Calculated properties

| Compound | Symmetry | System | Method | Remark | Result | experimental value |
|---|---|---|---|---|---|---|
| BaTi₂As₂O | P4/mmm | P-for-O substitution, 1 of 4 replaced | BLYP | - | D(E) averaged from about 0.4 eV below to about 0.4 eV above E_F 0.691 states/eV per atom | - |
| (010)-oriented Ga₃As₂Sb surface | Imm2 | 12.3 Å thick film | PBEsol | - | electron affinity χ 4.05 eV | - |
| CaZn3O4 | Amm2 | - | PBEsol+D3(BJ) | - | calculated E_g^dir 1.156 eV | - |
| LiIr | P-6m2 | (11-20) surface, 7.9 Å film | PBEsol | - | ⟨d_NN⟩ 2.557 Å; film thickness (nucleus to nucleus) 7.276 Å; separation of the closest pair of atoms 2.472 Å | - |
| Sc₄Se₃Te₃ | P1 | neutral Te vacancy defect (site 1 of 2), pure-element reservoirs, 30-atom supercell | PBEsol | - | formation energy E_f 1.83 eV | - |
| BiSbSeTe₂ | R3m | ultrathin sheet, 3 monolayers | PBE+D3 | doubtful | electron affinity χ 4.68 eV | - |
| (100)-oriented TaSiAs surface | P4/nmm | 8.8 Å thick film | PET-OMAD-S (machine-learned potential) | - | surface energy γ 2.05 J/m2 | - |
| W₄GeSi₇ | Amm2 | - | r2SCAN | - | D(E) averaged from about 0.4 eV below to about 0.4 eV above E_F 0.112 states/eV per atom | - |
| Ba₃Al₃SiGe₂ | R32 | - | PBEsol | doubtful: it includes the strain energy of another functional's geometry | enthalpy of formation -0.53 eV atom⁻¹ | - |
| Ge₉Si | I4̄m2 | - | PBEsol | - | lattice constant a 3.990 Å; unit-cell edge length c 28.25 Å | - |
| GeSi₂ | P3̄m1 | neutral Ge self-interstitial, biaxially strained by -1.2% in the (0001) plane ({111} in cubic notation), cell of 54 atoms, germanium-rich conditions | PBEsol | - | formation energy E_f 3.41 eV | - |
| cadmium aluminum selenide (CdAl₂Se₄) | I4₁/amd | - | PBEsol | - | lattice constant a 7.657 Å; unit-cell edge length c 10.81 Å | - |
| (100)-oriented PtPdSi₂ surface | Pmn2₁ | 7.1 Å thick film | PBE | - | D(E) averaged from about 0.2 eV below to about 0.2 eV above E_F 0.381 states/eV per atom | - |
| (010)-oriented h-TiAl₂ surface | - | 12.1 Å thick film | RPBE | doubtful: it includes the strain energy of another functional's geometry | surface energy γ 1.52 J/m2 | - |
| SnBiSbTe4 | - | sheet | HSE06@PBE | - | calculated maximum bandgap in the neighbourhood of the Fermi energy 1.029 eV; calculated gap between the highest occupied and lowest unoccupied levels 1.029 eV | - |
| wurtzite cadmium telluride | - | - | HSE06 | - | calculated E_g^dir 1.636 eV | CdTe (P63mc): band gap = 1.47 eV (film, UV-Vis absorption) |
| chalcopyrite ZnGeAs2 | I-42d | (110) surface, 8.1 Å film | PBE | - | surface energy γ 0.57 J/m2 | - |
| NbCo₃ | P6₃/mmc | - | RPBE | - | D(E) averaged from about 0.2 eV below to about 0.2 eV above E_F 0.966 states/eV per atom | - |
| vanadium disulfide (VS₂) | P3̄m1 | ultrathin sheet, 3 monolayers | LDA | - | D(E) averaged from about 0.2 eV below to about 0.2 eV above E_F 0.674 states/eV per atom | - |
| Al4InP3Sb2 | Cm | - | PBE | - | formation energy referenced to the Cm phases of In₅P₃Sb₂ and Al₅P₃Sb₂ 12.45 meV per atom | - |
| caesium oxide (Cs₂O) | R3̄m | - | PET-OMat-S+D3(BJ) (machine-learned potential) | doubtful: it relaxed to a cell whose proportions differ from the given one's by over 8% | atomic volume 33.8 A^3/atom | volume = 33.10 Å³/atom (diffraction) |
| Co2Ni3Si10 | C2/m | neutral Si interstitial, 45-atom cell | PBE | - | D(E) averaged from about 0.4 eV below to about 0.4 eV above E_F 0.234 states/eV per atom | - |
| Y₄As₂S₃ | P6̄m2 | - | LDA | - | bulk modulus B 73 GPa | - |
| In₂Ga₄ScAlO₁₂ | P1 | - | r2SCAN | doubtful: it includes the strain energy of another functional's geometry | enthalpy of formation -2.40 eV atom⁻¹ | - |